Calculated properties

When MoW₃S₂Se₆ in P3m1, No. 156 is calculated with DFT-LDA, the harmonic average of the effective mass of holes over crystal directions is 1.077 m0.
When SnTiCa₂O₆ in Pmm2, No. 25 (under 4 GPa pressure) is calculated with DFT (PBEsol), the a is 3.895 angstrom, the lattice parameter b is 7.753 angstrom, the c-axis length is 4.029 angstrom, the theoretical density is 4.678 g cm⁻³, the mean distance to the closest neighbouring atom is 2.006 angstrom and the minimum distance from O to its nearest neighbors is 1.799 angstrom.
When Ru₃Lu₂Si₅ in Ibam, No. 72 is calculated with DFT (PBE), the ΔEf is -0.8 eV atom⁻¹.
We ran rev-vdW-DF2 on ZrSi₃C₂Ge₂ in P3m1, No. 156 and found that its calculated Eg is 0.0 eV.
When ordered Ge₀.₆₂₅Si₀.₃₇₅ in P3m1, No. 156 (-0.8% uniaxial deformation along [11̄00]) is calculated with DFT (PBEsol), the strain averaged over the two transverse directions is 0.161 %.
We ran PBE+D3 on AlGaIn₂O₆ in P6̄m2, No. 187 and found that its harmonic average of the effective mass of holes over crystal directions is 1.841 m0.
When Hg₆Se₅Te in R3, No. 146 is calculated with PET-OMAD-S (machine-learned potential), the cell volume per atom is 30 Å³ per atom.
When alpha-cristobalite silica is calculated with rigid-ion Morse (force field), the c44 is 69.63 GPa. In the lab, it shows a C44 of 67.2 GPa (single crystal, Brillouin scattering).
When Ga₃In₃Sc₂O₁₂ in R3, No. 146 is calculated with MACE-MPA-0 (machine-learned potential), the cell volume per atom is 12 Å³ per atom.
We ran PET-OMat-S (machine-learned potential) on HgCd2S2Se in P3m1 and found that its c44 is 14.45 GPa, its Poisson's ratio from the Hill-averaged bulk and shear moduli is 0.347, its longitudinal wave velocity of the polycrystalline aggregate is 3.534 km s⁻¹, its aggregate shear-wave velocity VS is 1.710 km s⁻¹ and its Debye temperature from elastic constants is 189.3 K.
When cubic barium zirconate in Pm3̄m, No. 221 (relaxed from P4mm) is calculated with DFT (r2SCAN), the min. optical phonon freq. at Γ (imag. as negative) is 104.9 cm⁻¹, the average electronic part of the relative permittivity is 4.482, the orientationally averaged refractive index in the long-wavelength limit is 2.117 and the signed birefringence (nε − nω) is 0.000. As measured, it has an electronic permittivity of 4.
We ran DFT-LDA on GaScMgO₄ in R3m, No. 160 and found that its cell volume per atom is 11 Å³ per atom.